Simulation summary

Within SevenNet-l3i5 (machine-learned potential), B19 TiPd [Pmma] is found to have a lowest optical phonon at the zone centre (negative if imaginary) of 67.84 cm⁻¹.
FeB (iron monoboride) [Cmcm] was studied in AM05, where its volume equals 7.7 Å³ per atom. Experimentally, FeB (Pnma) has a volume of 8.23 Å³/atom (300 K, diffraction).